How well do first-principles methods describe Sr3Ge2P4 (P21/c)?

Volume
- calculated, r²SCAN+rVV10: 25.17 Å³/atom
- lab: 25.29 Å³/atom (diffraction)